First-principles data

Q: What does PBE give for LiMn2CrO6 in R3?
A: The largest atomic moment is 2.41 μB, the magnetisation is 0.00 T and the lead of parallel spins over the best other order is -41 meV per magnetic atom.

Task: estimate the r2SCAN result for Ba3Mo2O5N2 in I4/mmm.
Answer: largest atomic moment 0.37 μB, magnetisation 0.00 T and lead of parallel spins over the best other order -103 meV per magnetic atom

Task: estimate the r2SCAN+rVV10 result for Gd(OH)3 in R3c.
Answer: largest atomic moment 6.86 μB, magnetisation 0.00 T and lead of parallel spins over the best other order -1 meV per magnetic atom
In the lab, Gd(OH)3 (P63/m) shows a saturation moment per atom of 0.9986 μB (powder, in a saturating field, 2 K, SQUID magnetisation).

Q: What does r2SCAN give for tetragonal VSrH2O in I4/mcm?
A: The largest atomic moment is 1.77 μB, the magnetisation is 0.00 T and the lead of parallel spins over the best other order is -220 meV per magnetic atom.

Q: What does r2SCAN+rVV10 give for α-MnTe in P63/mmc?
A: The largest atomic moment is 4.35 μB, the magnetisation is 0.00 T and the lead of parallel spins over the best other order is -163 meV per magnetic atom.
As measured, it has an ordered moment of 5 μB (NiAs type, for Mn).

Task: estimate the r2SCAN result for rhombohedral Np2Rb2Cs4O9 in R-3m.
Answer: largest atomic moment 1.04 μB, magnetisation 0.00 T and lead of parallel spins over the best other order -15 meV per magnetic atom

Task: estimate the r2SCAN result for orthorhombic MnTaB3 in Cmcm.
Answer: largest atomic moment 2.24 μB, magnetisation 0.00 T, size of the spin polarisation at Fermi level 0.0 % and lead of parallel spins over the best other order -13 meV per magnetic atom

Task: estimate the r2SCAN result for tetragonal Fe7MnN in I-4m2.
Answer: largest atomic moment 3.55 μB, magnetisation 2.48 T, size of the spin polarisation at Fermi level 63 % and lead of parallel spins over the best other order 57 meV per magnetic atom